Calculated properties

Within r2SCAN, at 300 K with vibrations, cubic PaZrTc2 in Fm-3m is found to have an equilibrium volume at 300 K (r2SCAN + phonons) of 19.00 Å3/atom. Within r2SCAN+rVV10, at 300 K with vibrations, KCaBi in P4/nmm is found to have an equilibrium volume at 300 K (r2SCAN + phonons) of 40.90 Å3/atom. DyGa3 in Pm-3m was studied in r2SCAN, at 300 K with vibrations, where its equilibrium volume at 300 K (r2SCAN + phonons) equals 19.25 Å3/atom. As measured, it has a volume of 19.48 Å³/atom (diffraction). cubic Tl2Ba2O3 in I213 was studied in r2SCAN, at 300 K with vibrations, where its equilibrium volume at 300 K (r2SCAN + phonons) equals 21.54 Å3/atom.